Na2TlAlS4 (space group I-4, #82) by hybrid DFT (HSE06) -> calculated band gap 3.0 eV
Sc3In3SnSe7 (space group R3) by hybrid DFT (HSE06) -> calculated band gap 1.4 eV
BiBr2Cl (space group C2/m, #12) by r2SCAN+D4 -> calculated band gap 3.2 eV
CsPdTe2 (space group Cmce, #64) by r2SCAN+rVV10 -> calculated band gap 0.9 eV
Cs2BiReO6 (space group R3m, #160) by DFT (r2SCAN) -> calculated band gap 2.5 eV
Li2TiS3 (space group Imm2, #44) by GW (G0W0 from r2SCAN) -> calculated band gap 2.0 eV
rhombohedral potassium niobate by G0W0 with spin-orbit coupling -> calculated band gap 3.9 eV
SrSmO(BO3) (space group P-6m2, #187) by DFT (r2SCAN) (remark: 4f levels left out) -> calculated band gap 3.4 eV
MgAlSi (space group P-62m, #189) by DFT (r2SCAN) -> calculated band gap 0.0 eV
IrTe2 (space group C2/m) by DFT (r2SCAN) -> calculated band gap 0.0 eV; vs lab value: band gap = 0 eV (a metal, no gap)
BiCl2F (space group P2_1/m, #11) by r2SCAN+rVV10 -> calculated band gap 3.3 eV
Ba3H2TeI2 (space group I4mm, #107) by hybrid DFT (HSE06) -> calculated band gap 2.4 eV
ordered InI0.5Cl0.5 (space group R-3m, #166) by DD-RSH-CAM with spin-orbit coupling -> calculated band gap 1.4 eV
K2PdH2 (space group I4/mmm, #139) by hybrid DFT (HSE06) -> calculated band gap 1.5 eV
LiOH (space group P4/nmm) by DD-r2SCANH -> calculated band gap 8.9 eV
cesium hexachlorocerate(IV) (space group P-3m1, #164) by DD-r2SCANH with spin-orbit coupling -> calculated band gap 4.7 eV
RbIrS2 (space group R3m, #160), start: r²SCAN by GW (G0W0 from r2SCAN) -> calculated band gap 2.2 eV
K2Na2BaSb2 (space group R3m, #160) by hybrid DFT (HSE06) -> calculated band gap 1.5 eV
ZrAuAl (space group F-43m, #216) by DFT (r2SCAN) -> calculated band gap 0.7 eV
Tl2I3Br (space group I4mm) by G0W0 with spin-orbit coupling -> calculated band gap 2.6 eV
ordered Sr0.5Ca0.5AgI3 (space group R-3, #148) by hybrid DFT (HSE06) -> calculated band gap 4.1 eV
BaCa7Br8F8 (space group Cmm2) by DD-r2SCANH with spin-orbit coupling -> calculated band gap 7.8 eV
Na4BaBi2Te (space group P4/mmm, #123) by hybrid DFT (HSE06) -> calculated band gap 0.0 eV
LiSbP2Se6 (space group R-3, #148) by G0W0 with spin-orbit coupling -> calculated band gap 2.2 eV